First-principles data

Crystal, Symmetry, Case, lab value, Functional, Remark, Result
alpha-GeSe, Pnma, +1.5% biaxial strain in the (001) plane, "unstrained GeSe (Pnma): smallest direct gap 1.15 eV (single crystal, room-temperature absorption)", LMBJ, -, computed minimum direct band gap 1.215 eV
Heusler AlCu2Ti, -, "+2.4% biaxial strain parallel to (111), zero out-of-plane strain", -, DFT (PBEsol), -, computed bandgap energy 0.00 eV
tetragonal NbCrCN, "P4/mmm, #123", -, -, SevenNet-l3i5 (machine-learned potential), -, formation enthalpy -0.35 eV atom⁻¹
cubic Zn7Mo, "Fm-3m, #225", -, -, r2SCAN meta-GGA, -, mean density of states in a window of roughly ±0.2 eV centred on E_F 0.262 states/eV per atom
monoclinic ReTiV2S8, "Pm, #6", -, -, BEEF-vdW, doubtful: it includes the strain energy of another functional's geometry, formation enthalpy -0.90 eV atom⁻¹
rhombohedral GaBPAs, "R3m, #160", -, -, DFT (PBEsol), doubtful, static k value 12.1
hexagonal Cu7Ti, "P-6m2, #187", -, -, r2SCAN meta-GGA, -, mean density of states in a window of roughly ±0.2 eV centred on E_F 0.495 states/eV per atom
rhombohedral Al4Sc2InN7, "R3m, #160", ε_biax = -1% in the (0001) plane, -, r2SCAN meta-GGA, -, length of lattice vector a 3.210 Å; lattice constant c 56.87 Å; crystal density 4.031 g/cm³; avg. NN distance r_NN 1.936 Å; shortest bond length from Sc to its first coordination sphere 2.036 Å; longest center-to-vertex distance in the Sc coordination polyhedron 2.136 Å
tetragonal Sn2AuPt9, "P4/mmm, #123", ε_biax = +2% in the (001) plane, -, r2SCAN+rVV10+SOC, -, computed bandgap energy 0.00 eV
cubic BiAgRb2Br6, "Fm-3m, #225", under uniaxial strain of +2% in the [111] direction, -, DFT (PBEsol), -, atomic volume 34.8 Å3/atom
rhombohedral Sn5Se3Te2, "R-3m, #166", -, -, r2SCAN meta-GGA, -, atomic volume 29.2 Å3/atom
tetragonal CoRu3WTi3, "P4mm, #99", -, -, DFT (PBEsol), -, c44 100.1 GPa; isotropic Poisson ratio (VRH) 0.326; longitudinal wave velocity of the polycrystalline aggregate 5.888 km s⁻¹; S-wave velocity of the polycrystalline material 2.994 km s⁻¹; elastic Debye temperature θ_D 415.6 K
delta-AuSn, P63/mmc, -2% biaxial strain in the (0001) plane, "unstrained AuSn (B8_1, P63/mmc): band gap 0 eV (a metal, no gap)", HSE06 hybrid DFT, -, computed bandgap energy 0.00 eV
monoclinic Al2InMg2, "P2/m, #10", -, -, DFT (PBEsol), -, atomic volume 20.1 Å3/atom
tetragonal Sc2CaTe4, "I422, #97", -, -, DFT (PBEsol), -, direction-averaged hole mass m_h (harmonic mean) 0.634 m_0
tetragonal Al2Au2Ba, "I4/mmm, #139", pressurized to 0.5 GPa, -, r2SCAN meta-GGA, -, reflectivity R(λ = 589 nm) 66.96 %; index of refraction at 589 nm 1.597; extinction coefficient κ (λ = 589 nm) 3.549; index of refraction at 193 nm 1.159; extinction coefficient κ (λ = 193 nm) 1.766